Simulation summary

According to rev-vdW-DF2, tetragonal ReNCl4 (space group I4) (+2.4% uniaxial strain along [001]) has a mean atomic volume of 22.7 Å3/atom.

At the DFT (PBE) level, tetragonal Ba2TiSnO6 (space group P4/mmm) (-3% biaxial strain in the (001) plane, other dimensions held) shows an E_strained − E_unstrained of 31.65 meV/atom and a direction-averaged in-plane stress σip (positive for tension) of -13.05 GPa.

According to PET-OMat-S (machine-learned potential), Ta2Mo3Co3 (space group Amm2) has a mean atomic volume of 14.5 Å3/atom.

At the optB86b-vdW level, rhombohedral MgAl2SnO6 (space group R32) (at 8 GPa) shows an average electron effective mass of 0.35 m₀.

At the r2SCAN meta-GGA level, InI3O9 (space group P63) (remark: without LO-TO splitting) shows an ω_max(Γ) of 842 cm⁻¹.

According to DFT (PBEsol), Ruddlesden-Popper Sr2SnO4 (space group I4/mmm) (+0.5% biaxial strain in the (001) plane) has a hole effective mass (harmonic mean over directions) of 1.305 m₀, an E_strained − E_unstrained of 0.398 meV/atom and a direction-averaged in-plane stress σip (positive for tension) of 1.081 GPa.

According to DFT-LDA, Ruddlesden–Popper Ba3Sn2O7 has a mean atomic volume of 15.1 Å3/atom.

At the SevenNet-l3i5 (machine-learned potential) level, cubic VSe2 (space group Pa-3) (remark: doubtful: it includes the strain energy of another functional's geometry) shows a formation energy of -0.46 eV/atom.

According to MACE-MPA-0+D3(BJ) (machine-learned potential), trigonal ordered MoS0.5SeTe0.5 (space group P3m1) (+0.8% biaxial strain in the (0001) plane) has a lowest zone-center optical phonon frequency (negative if imaginary) of 16.81 cm⁻¹.

At the PBE+D3(BJ) level, Al4SeS3 (space group P-6m2) shows a theoretical density of 2.646 g/cc, an avg. NN distance rNN of 2.346 angstrom, a lattice parameter along the a axis of 3.592 angstrom and a cell length c of 31.80 angstrom.

At the r2SCAN+D4 level, Al4TeSeS2 (space group P3m1) (on the lattice of Ga4TeSeS2) shows a calculated VBM–CBM gap of 0.79 eV.

According to DFT (PBEsol), rhombohedral K5CuSb2 (space group R-3m) (+1.2% biaxial strain in the (0001) plane) (remark: doubtful) has a static dielectric constant ε0 of 15.5.

At the DFT (PBE) level, HfSnGeSi3N8 (space group Pm) (at 6 GPa) shows a maximum first-shell bond length around nitrogen of 2.065 angstrom and a change in cell volume of -4.299 %.

According to DFT (PBEsol), stannite Cu2CdSnS4 (space group I-42m) has a mean atomic volume of 20.7 Å3/atom.

According to DFT (PBE), tetragonal Rb2Mg2SbBi (space group P4mm) has a mean atomic volume of 35.9 Å3/atom.

According to DFT (PBE), Sc3Ta3Cd2 (space group P-4m2) has a mean atomic volume of 20.2 Å3/atom.

According to GFN1-xTB (tight binding), orthorhombic ordered CoGe0.25Si0.75 (space group Pmc2_1) (remark: doubtful: it relaxed to a cell whose proportions differ from the given one's by over 8%) has a lowest zone-center optical phonon frequency (negative if imaginary) of 70.79 cm⁻¹.

At the PET-OMat-S (machine-learned potential) level, AgCrSe2 (space group R3m) (-3% biaxial strain in the (11-20) plane) shows an E_strained − E_unstrained of 14.65 meV/atom and a direction-averaged in-plane stress σip (positive for tension) of -3.746 GPa.

At the HSE06@PBE level, trigonal MgCd5S3Se3 (space group P3m1) shows a calculated direct band gap of 1.599 eV.

According to DFT (PBEsol), monoclinic GaAl2B3N6 (space group Cm) (-3% uniaxial strain along [100]) has a maximum first-shell bond length around gallium of 1.877 angstrom and an average strain perpendicular to the loading direction of 0.654 %.

According to SevenNet-0+D3(BJ) (machine-learned potential), rock-salt ZnO has a total energy with respect to the P42/mnm structure of 51.58 meV/atom.

According to DFT (PBE), LaFeO2S (space group P4/mmm) has a DOS within ~0.2 eV of EF of 0.578 states/eV per atom, a degree of spin polarisation around EF of -59.11 % and a largest local magnetic moment (spin contribution) of 2.818 μ_B.

According to SCAN, tetragonal KHF2 (space group I4/mcm) (-1.2% biaxial strain in the (110) plane) has a calculated direct band gap of 8.395 eV.

According to r2SCAN meta-GGA, monoclinic YScSi2O7 (space group C2) has an average electron effective mass of 1.82 m₀.

According to optB88-vdW, Cu2O (space group Pn-3m) (+1.2% biaxial strain in the (111) plane) has an E_strained − E_unstrained of -0.086 meV/atom and a direction-averaged in-plane stress σip (positive for tension) of -0.022 GPa.

According to PBE0@PBE, tetragonal HfSnO4 (space group P-4m2) has a calculated VBM–CBM gap of 3.88 eV.

According to DFT (PBEsol), monoclinic Lu2GaAlS5O (space group Cm) has a calculated VBM–CBM gap of 0.91 eV.

At the PBE+D3(BJ) level, HfTiS4 (space group P-3m1) (-1.2% uniaxial strain along [0001]) shows an average strain perpendicular to the loading direction of 0.070 %.

According to r2SCAN meta-GGA, Zr3NbN4 (space group I4/mmm) has a DOS within ~0.4 eV of EF of 0.393 states/eV per atom and a relative energy vs. P4/mmm ordering of 1.108 meV/atom.

At the optB88-vdW level, face-centered cubic Co shows a mean atomic volume of 10.8 Å3/atom. In experiments on it, the volume is 11.17 Å³/atom (diffraction).

According to revPBE, Cu2Se (space group Pn-3m) (remark: doubtful) has a G_VRH of 2.53 GPa, an E_VRH of 7.45 GPa, an elastic constant C11 of 45.61 GPa, an elastic constant C12 of 41.18 GPa, an elastic constant C44 of 2.77 GPa and a Poisson's ratio (Hill) of 0.471.

According to DFT (PBEsol), a sheet of Cr2PbGeI2 (+1.5% biaxial strain in its plane) (remark: doubtful) has a DOS within ~0.2 eV of EF of 0.417 states/eV per atom and a degree of spin polarisation around EF of 65.49 %.